With PET-OMAD-S (machine-learned potential), we obtain for trigonal CHfNTi (space group #156) an energy of formation of -1.27 eV per atom.

Calculations on tetragonal CsHf2O6Sc (space group #123) with DFT-PBE yield an energy of formation of -2.90 eV per atom.

With DFT-PBE, we obtain for tetragonal CuLi2NaSe4Ti (space group #111) an energy of formation of -1.05 eV per atom.

With DFT-PBE, we obtain for monoclinic Al5As3Sb2 (space group #5) an energy of formation of -0.34 eV per atom.

Calculations on cubic K8O3Se (space group #221) with PBE+D3(BJ) yield an energy of formation of -1.08 eV per atom.

Calculations on cubic AlPdYZn (space group #216) with MACE-MPA-0 (machine-learned potential) yield an energy of formation of -0.61 eV per atom.

With DFT-PBE, we obtain for trigonal CTiW (space group #156) an energy of formation of -0.50 eV per atom.

Calculations on cubic LiPdSn2 (space group #225) with DFT-PBEsol yield an energy of formation of -0.41 eV per atom.

With LAK, we obtain for rhombohedral As5Ga4In (space group #160) (remark: doubtful: it includes the strain energy of another functional's geometry) an energy of formation of -0.42 eV per atom.

Calculations on trigonal Hf3S4Se4Ti (space group #156) with PBE+D3(BJ) yield an energy of formation of -1.44 eV per atom.

Calculations on CP2 (space group Pa-3) with PBE+D3(BJ) yield an energy of formation of 1.34 eV per atom.

Calculations on monoclinic GeHf2Ni2Si3 (space group #6) with DFT-PBE yield an energy of formation of -0.42 eV per atom.

Calculations on orthorhombic AlInP6Sc3Y (space group #25) with SevenNet-l3i5 (machine-learned potential) yield an energy of formation of -1.00 eV per atom.

Calculations on Bi4SbO4I (space group C2/m) with MACE-MPA-0 (machine-learned potential) yield an energy of formation of -0.96 eV per atom.

Calculations on SrCo6Si6 (space group Ibam) with DFT-PBE yield an energy of formation of -0.49 eV per atom.

With optB86b-vdW, we obtain for tetragonal Cu2Mg3P2S (space group #123) (remark: doubtful: it includes the strain energy of another functional's geometry) an energy of formation of -0.62 eV per atom.

Calculations on rhombohedral Hf2O10Ti2Zr (space group #160) with DFT-PBEsol yield an energy of formation of -3.30 eV per atom.

With DFT (LDA), we obtain for tetragonal CdN2RbY (space group #115) an energy of formation of -0.57 eV per atom.

With DFT-r2SCAN, we obtain for trigonal HgPbSe2 (space group #156) an energy of formation of -0.32 eV per atom.

Calculations on rhombohedral CdP2Ti (space group #160) with PW91 (remark: doubtful: it includes the strain energy of another functional's geometry) yield an energy of formation of -0.28 eV per atom.

Calculations on a sheet of Ga2Te3 with PET-OMAD-S (machine-learned potential) yield an energy of formation of -0.17 eV per atom.

Calculations on trigonal Mo2Se3Te (space group #164) (P-3m1-type order, 6% pairs of dissimilar atoms) with PBE+D3(BJ) yield an energy of formation of -0.57 eV per atom.

Calculations on orthorhombic CuS2Sb (space group #38) with PET-OMAD-S (machine-learned potential) yield an energy of formation of -0.10 eV per atom. When CuS2Sb (Pnma) is measured, the formation enthalpy is -126.9 kJ/mol, or -0.3288 eV/atom (powder, 298 K, EMF with a Cu+ solid electrolyte).

Calculations on orthorhombic C2TiV (space group #74) with DFT-PBE yield an energy of formation of -0.67 eV per atom.